{"formula": "tetragonal calcium silicide (Ca5Si3)", "sg": "#140", "case": "electron transport", "xc": "r²SCAN + spin-orbit coupling", "remark": "The undoped crystal's own electrons and holes change the coefficient by 10 μV/K or more up to 10²⁰ per cm³ at 300 K, up to 10²⁰ at 600 K and up to 10²¹ at 900 K, and the second set's often at heavier doping and lower temperature too. Those values, of which some even have their sign reversed, hang on the overlap, and on giving electrons and holes the same relaxation time. r2SCAN can close a real gap. HSE06 gives these bands no gap", "Seebeck coefficient S at T = 600 K and doping concentration 1e+18 cm⁻³ [uV/K]": -18, "Seebeck coefficient S at T = 600 K and doping concentration 1e+19 cm⁻³ [uV/K]": -19, "Seebeck coefficient S at T = 600 K and doping concentration 1e+20 cm⁻³ [uV/K]": -26, "Seebeck coefficient S at T = 600 K and doping concentration 1e+21 cm⁻³ [uV/K]": -48}
{"formula": "monoclinic barium copper zirconium sulfide (Ba2Cu2ZrS5)", "sg": "#12", "xc": "HSE06 + spin-orbit coupling", "undoped electrical conductivity over relaxation time at 600 K [×10¹⁸ per Ω m s]": 0.00047, "undoped electrical conductivity over relaxation time at 900 K [×10¹⁸ per Ω m s]": 0.020}
{"formula": "α-bismuth trioxide", "xc": "r²SCAN", "α_h": 2.57, "hole polaron stabilization energy [meV]": 136, "polaronic hole mass [m0]": 2.1, "effective LO phonon energy ħω_LO [meV]": 51}
{"formula": "rhombohedral calcium manganese tungsten oxide (Ca2MnWO6)", "sg": "#146", "case": "calculated at 300 K", "xc": "r²SCAN+U", "grain-interior phonon thermal conductivity parallel to a at 100 nm grain size [W m⁻¹ K⁻¹]": 3.0, "phonon thermal conductivity in the b direction inside one 100 nm grain [W m⁻¹ K⁻¹]": 3.0, "intragrain lattice thermal conductivity along c for a grain size of 100 nm [W m⁻¹ K⁻¹]": 2.4}
{"formula": "orthorhombic Ca-Zn compound Ca3Zn", "sg": "#63", "xc": "r²SCAN", "magnetisation μ_0M [T]": 0.025, "spin polarization at E_F [%]": 2}
{"formula": "monoclinic sodium hexafluoroferrate(III)", "xc": "r²SCAN+U", "frequency of the highest phonon mode [1/cm]": 568, "highest zone-centre LO frequency [1/cm]": 568, "mean vibrational frequency [1/cm]": 250, "Debye temperature θ_D from the average phonon frequency [K]": 479, "largest phonon band gap [1/cm]": 33, "vibrational zero-point energy [meV/atom]": 46.4}
{"formula": "triclinic C4H12O14P2Zn", "sg": "#2", "xc": "r²SCAN+rVV10 and r²SCAN", "frequency of the strongest IR mode [1/cm]": 2885, "IR intensity of the most intense mode [km/mol]": 6886, "IR intensity summed over all modes [km/mol]": 28814, "highest polar LO phonon frequency [1/cm]": 3594}
{"formula": "monoclinic strontium magnesium cobalt oxide (Sr3MgCoO6)", "sg": "#15", "xc": "r²SCAN+U", "volume [Å3/atom]": 12.8}
{"formula": "orthorhombic CaZrO3", "sg": "Pnma", "xc": "r²SCAN", "static relative permittivity": 37.5, "observed": "static permittivity = 30 (orthorhombic perovskite)"}
{"formula": "cubic lithium gallium rhodium oxide (LiGaRh4O8)", "sg": "#216", "case": "p-type transport", "xc": "HSE06 + spin-orbit coupling", "Seebeck coefficient S at T = 900 K and doping concentration 1e+18 cm⁻³ [uV/K]": 878, "Seebeck coefficient S at T = 900 K and doping concentration 1e+19 cm⁻³ [uV/K]": 680, "Seebeck coefficient S at T = 900 K and doping concentration 1e+20 cm⁻³ [uV/K]": 481, "Seebeck coefficient S at T = 900 K and doping concentration 1e+21 cm⁻³ [uV/K]": 284}
{"formula": "monoclinic yttrium manganese palladium oxide (Y2MnPdO6)", "sg": "#14", "xc": "r²SCAN+U", "frequency of the highest phonon mode [1/cm]": 602, "highest zone-centre LO frequency [1/cm]": 602, "mean vibrational frequency [1/cm]": 328, "Debye temperature θ_D from the average phonon frequency [K]": 630, "largest phonon band gap [1/cm]": 0, "vibrational zero-point energy [meV/atom]": 61.1}
{"formula": "monoclinic KSeO2F (potassium fluoroselenite)", "sg": "#11", "xc": "r²SCAN", "ΔE_hull [meV/atom]": 0.0, "energy of cohesion [eV per atom]": 3.64, "density ρ [g/cm³]": 3.06}
{"formula": "PS2F", "sg": "Pnna", "case": "at 300 K", "xc": "r²SCAN+rVV10", "Λ_median of heat-carrying phonons [nm]": 6.2, "median velocity of the phonons responsible for heat conduction [km s⁻¹]": 3.2, "median relaxation time of heat-carrying phonons [ps]": 1.9}
{"formula": "orthorhombic barium strontium magnesium phosphide (BaSrMgP2)", "sg": "#36", "case": "p-type transport", "xc": "HSE06 + spin-orbit coupling", "Seebeck coefficient S at T = 600 K and doping concentration 1e+18 cm⁻³ [uV/K]": 621, "Seebeck coefficient S at T = 600 K and doping concentration 1e+19 cm⁻³ [uV/K]": 425, "Seebeck coefficient S at T = 600 K and doping concentration 1e+20 cm⁻³ [uV/K]": 242, "Seebeck coefficient S at T = 600 K and doping concentration 1e+21 cm⁻³ [uV/K]": 94}
{"formula": "orthorhombic KCaF3 (potassium calcium fluoride)", "sg": "#62", "case": "electron transport", "xc": "r²SCAN + spin-orbit coupling", "Seebeck coefficient S at T = 600 K and doping concentration 1e+18 cm⁻³ [uV/K]": -510, "Seebeck coefficient S at T = 600 K and doping concentration 1e+19 cm⁻³ [uV/K]": -314, "Seebeck coefficient S at T = 600 K and doping concentration 1e+20 cm⁻³ [uV/K]": -136}
{"formula": "monoclinic indium aluminum antimonide (InAl2Sb3)", "sg": "#9", "xc": "r²SCAN + spin-orbit coupling", "remark": "The undoped crystal's own electrons and holes change the coefficient by 10 μV/K or more up to 10¹⁸ per cm³ at 900 K, and the second set's often at heavier doping and lower temperature too. Those values hang on the gap, and on giving electrons and holes the same relaxation time. r2SCAN usually makes a gap too narrow. HSE06 gives these bands a gap of 1.39 eV", "intrinsic thermopower at 600 K [uV/K]": -295, "intrinsic thermopower at 900 K [uV/K]": -202}
{"formula": "tetragonal scandium tin molybdenum oxide (ScSnMoO6)", "sg": "#102", "xc": "r²SCAN+U", "average frequency weighted by the Sc partial VDOS [1/cm]": 272, "average frequency weighted by the Sn partial VDOS [1/cm]": 204, "average frequency weighted by the Mo partial VDOS [1/cm]": 254, "average frequency weighted by the O partial VDOS [1/cm]": 447}
{"formula": "cubic sodium copper ruthenium oxide (NaCu3Ru4O12)", "sg": "#204", "xc": "r²SCAN", "remark": "may be too low, without LO-TO splitting", "frequency of the highest phonon mode [1/cm]": 666}
{"formula": "Cs2Al2O(AsO4)2", "sg": "P-1", "xc": "r²SCAN", "shortest As–O distance [Å]": 1.64, "shortest Al–O distance [Å]": 1.69, "shortest Cs–O distance [Å]": 3.00}
{"formula": "gamma-indium monoselenide", "sg": "#160", "case": "calculated at 300 K", "xc": "r²SCAN+rVV10", "median group speed of heat-carrying modes in the direction of poorest heat conduction [km s⁻¹]": 0.90, "median lifetime of heat-carrying phonons along the direction of lowest thermal conductivity [ps]": 71}
{"formula": "cubic Ti-Au-Al compound TiAuAl", "sg": "#216", "xc": "r²SCAN", "single-axis rms displacement u_rms (Ti, 0 K) [Å]": 0.041, "single-axis rms displacement u_rms (Au, 0 K) [Å]": 0.029, "single-axis rms displacement u_rms (Al, 0 K) [Å]": 0.050}
{"formula": "tetragonal magnesium mercury cadmium telluride (MgHg2CdTe4)", "sg": "#121", "xc": "r²SCAN+rVV10 and r²SCAN", "frequency of the strongest IR mode [1/cm]": 248, "IR intensity of the most intense mode [km/mol]": 360, "IR intensity summed over all modes [km/mol]": 1334, "highest polar LO phonon frequency [1/cm]": 260}
{"formula": "BiB2O4F", "sg": "P32", "xc": "r²SCAN", "optical dielectric constant": 3.62, "ionic dielectric constant": 10.4, "optical refractive index": 1.90, "optical birefringence": 0.032, "R (below E_g)": 0.097, "optical polarizability [Å³ per formula unit]": 9.40}
{"formula": "cubic CsXeF7 (caesium heptafluoroxenate)", "sg": "#198", "xc": "r²SCAN", "frequency of the highest phonon mode [1/cm]": 568, "highest zone-centre LO frequency [1/cm]": 568, "mean vibrational frequency [1/cm]": 239, "Debye temperature θ_D from the average phonon frequency [K]": 459, "largest phonon band gap [1/cm]": 94, "vibrational zero-point energy [meV/atom]": 44.5}